Measurements on ZnSnAs2 (I-42d) find a volume of 25.04 Å³/atom (diffraction). Calculations on chalcopyrite zinc tin arsenide with LDA yield a mean atomic volume of 24 Å^3/atom.
Calculations on Nb2B in R-3m (keeping the Zr2B lattice) with vdW-DF3-opt2 yield a density of states within about 0.2 eV of the Fermi energy of 1.174 states/eV per atom.
With HSE06, we obtain for calcium peroxide in Cmcm (biaxially strained by -1.5% in the (001) plane) a longest Ca–X distance (X = first-shell neighbor) of 2.429 Å and an εzz (z normal to the (001) plane) of 0.685 %.
With rev-vdW-DF2, we obtain for BaCoSO in P21/m a magnetic moment per atom of 0.0 Bohr magnetons per atom.
With HSE06, we obtain for Ta2W5 in R-3m a mean atomic volume of 16 Å^3/atom.
Calculations on BeHgGe2P4 in I-4 with r²SCAN (remark: without LO-TO splitting) yield a highest Γ-point phonon frequency of 524 cm^-1.
In experiments on Ni3In (P63/mmc), the band gap is 0 eV (a metal, no gap). With LDA, we obtain for D019 Ni3In a computed band gap Eg of 0.0 eV.
In experiments on unstrained Cu (Fm-3m), the band gap is 0 eV (a metal, no gap). Calculations on copper in Fm-3m (+1% [110] uniaxial strain) with HSE06 yield a computed band gap Eg of 0.0 eV.
In the lab, SiS2 (I-42d) shows a volume of 21.34 Å³/atom (diffraction). With HSE06+D3(BJ), we obtain for CdI2-type SiS2 in P-3m1 a mean atomic volume of 17 Å^3/atom.
Calculations on AuPdSb in F-43m with PET-OMat-S (machine-learned potential) (remark: without LO-TO splitting) yield a highest Γ-point phonon frequency of 143 cm^-1.
Calculations on MgRh2NiC in P4/mmm (-2.4% equibiaxial strain in (110), other strain components zero) with r²SCAN yield a density of states within about 0.2 eV of the Fermi energy of 0.221 states/eV per atom, an energy relative to the unstrained structure of 22.32 meV atom⁻¹ and an average in-plane stress (σxx + σyy)/2 (tensile > 0) of -12.85 GPa.
With PBEsol, we obtain for In2Ga5As7 in R3m a computed band gap Eg of 0.0 eV.
In the lab, Cu2GeTe3 (Imm2) shows a = 4.212 Å (X-ray powder diffraction, on the paper's own axes). In the lab, unstrained Cu2GeTe3 (tetragonal) shows a density of 5.95 g/cm³ (experimental, not X-ray). Calculations on copper germanium telluride in Imm2 (-1.5% [001] uniaxial strain) with r²SCAN yield a lattice parameter a of 4.320 Å, a unit cell dimension b of 12.70 Å, a unit-cell parameter c of 5.843 Å, a density of 6.036 g/cm^3, an average nearest-neighbour interatomic distance of 2.563 Å and a minimum distance from Ge to its nearest neighbors of 2.614 Å.
Calculations on TaPt2 in Immm (under an applied pressure of 12 GPa) with r2SCAN-L yield a computed band gap Eg of 0.0 eV.
With r²SCAN, we obtain for Ag8Al in I4/mmm (-3% biaxial strain in the (110) plane) (remark: doubtful) an energy relative to the unstrained structure of 9.618 meV atom⁻¹.
In the lab, SrAuSb (P63/mmc) shows a volume of 27.40 Å³/atom (diffraction). Calculations on SrAuSb in P63/mmc with optB88-vdW yield a mean atomic volume of 28 Å^3/atom.
With evGW0@r2SCAN, we obtain for NaLiTeO4 in I-4 (+1.6% [110] uniaxial strain) a computed band gap Eg of 6.8 eV.
With PBEsol, we obtain for Pd3Cu2Ge in Cmmm (-1% [010] uniaxial strain) a density of states within about 0.2 eV of the Fermi energy of 0.262 states/eV per atom, an energy relative to the unstrained structure of 0.472 meV atom⁻¹ and a uniaxial stress σ (positive in tension) of -1.196 GPa.
With HSE06, we obtain for RbCrS2 in R3m a computed band gap Eg of 2.5 eV.
When unstrained NiS2 (phase not stated) is measured, the ordered moment is 1.17 μB (for Ni, antiferromagnetic phase). Calculations on NiS2 in Pa-3 (on the lattice of AgS2) with LDA yield a density of states within about 0.4 eV of the Fermi energy of 0.874 states/eV per atom and a maximum spin magnetic moment on a single atom of 0.000 μB.
Calculations on Sn3MnO in Pm-3m with PBEsol+DMFT yield a largest long-lived d-shell local moment in the paramagnetic state of 3.894 μB and a maximum equal-time d-shell moment of 3.958 μB.
With B1WC, we obtain for Cd7Se6Te in R3m a computed band gap Eg of 0.8 eV.
With LDA, we obtain for Sc2SSeTe in P21/m an electron effective mass m* of 0.68 m₀.
Calculations on zinc silicate in I-42m (-0.5% [001] uniaxial strain) with r²SCAN yield an energy relative to the unstrained structure of 0.059 meV atom⁻¹ and a uniaxial stress σ (positive in tension) of -0.227 GPa.
With HSE06, we obtain for SrLa2ZrO6 in R3 a computed band gap Eg of 5.7 eV.
Calculations on CdAlCl4 in P-1 with SevenNet-l3i5+D3(BJ) (machine-learned potential) yield a mean atomic volume of 28 Å^3/atom.
With PET-MAD-S 1.6 (machine-learned potential), we obtain for FrCs3I4 in Cmmm a min. optical phonon freq. at Γ (imag. as negative) of 17.93 cm^-1.
With optPBE-vdW, we obtain for Ti3TaSn2 in P-3m1 a mean atomic volume of 18 Å^3/atom.
Calculations on Sc3Ru2Tl in P4/mmm with rSCAN (remark: doubtful: it includes the strain energy of another functional's geometry) yield a formation energy of -0.6 eV per atom.
Calculations on MgPt6Al in P4/mmm with OFR2 yield a density of states within about 0.2 eV of the Fermi energy of 0.704 states/eV per atom.
Calculations on Cu4TiTe4 in I-42m with r2SCAN+SOC yield a formation energy of -0.3 eV per atom.
With HSE06, we obtain for SrZnPtO4 in P2/m a mean atomic volume of 14 Å^3/atom.